DFT results

DFT-PBEsol predicts that Ti<sub>4</sub>TaV<sub>3</sub>Mn<sub>2</sub> (Amm2) (uniaxial [100] strain of +3%) (remark: without LO-TO splitting) has a top optical phonon of 312 cm⁻¹.
DFT (LDA) gives ordered RbNaSe<sub>0.5</sub>Te<sub>0.5</sub> (P4mm) (remark: without LO-TO splitting) a top optical phonon of 201 cm⁻¹.
DFT (r2SCAN) gives IrPt<sub>2</sub> (P-3m1) (remark: without LO-TO splitting) a top optical phonon of 172 cm⁻¹.
MACE-MPA-0+D3(BJ) (machine-learned potential) predicts that wolframite-type gallium tantalate ((001) in-plane biaxial strain of +1.2%) (remark: without LO-TO splitting) has a top optical phonon of 796 cm⁻¹.
DFT-PBEsol gives ordered BaRhSi<sub>1.5</sub>Ge<sub>1.5</sub> (C2) (uniaxial [001] strain of -1.5%) (remark: without LO-TO splitting) a top optical phonon of 353 cm⁻¹.
DFT-PBEsol predicts that LuIr<sub>4</sub>Au (F-43m) (remark: without LO-TO splitting) has a top optical phonon of 263 cm⁻¹.
rVV10 gives VSn<sub>2</sub>S<sub>3</sub>Se<sub>3</sub> (R3) ((0001) in-plane biaxial strain of -1.2%) (remark: without LO-TO splitting) a top optical phonon of 352 cm⁻¹.
DFT (r2SCAN) gives Mg<sub>2</sub>Pb<sub>3</sub>S<sub>3</sub>Se<sub>2</sub> (R-3m) (remark: without LO-TO splitting) a top optical phonon of 303 cm⁻¹.
hybrid DFT (HSE06) predicts that L12 TiPd3 (Pm-3m) (-0.75% biaxial strain in the (111) plane) (remark: without LO-TO splitting) has a top optical phonon of 230 cm⁻¹.
hybrid DFT (HSE06) gives AuCuGa2O4 (P-6m2) (at 4 GPa) (remark: without LO-TO splitting) a top optical phonon of 770 cm⁻¹.
DFT (r2SCAN) predicts that zirconia (P4<sub>2</sub>/nmc) (shear strain of +3% between the [100] and [001] directions) (remark: without LO-TO splitting) has a top optical phonon of 648 cm⁻¹. Experiment gives unstrained ZrO2 (tetragonal, P42/nmc) a highest zone-centre phonon of 648 cm⁻¹ (powder, Raman spectroscopy).
MACE-MPA-0+D3(BJ) (machine-learned potential) gives Sb2Se2Te (R-3m) (remark: without LO-TO splitting) a top optical phonon of 199 cm⁻¹.
rigid-ion Morse (force field) gives calcium oxide (uniaxial [110] strain of -3%) (remark: without LO-TO splitting) a top optical phonon of 421 cm⁻¹. Measurements on unstrained CaO (Fm-3m) find a highest zone-centre phonon of 295 cm⁻¹ (infrared dielectric response).
PET-MAD-S 1.6 (machine-learned potential) predicts that Ga6N2P2SbAs (P1) (remark: without LO-TO splitting) has a top optical phonon of 582 cm⁻¹.
DFT (r2SCAN) gives orthorhombic platinum silicide (Pnma) (uniaxial [001] strain of -2%) (remark: without LO-TO splitting) a top optical phonon of 417 cm⁻¹.
PET-OMat-S (machine-learned potential) gives Ba<sub>3</sub>La (Fm-3m) (remark: without LO-TO splitting) a top optical phonon of 75 cm⁻¹.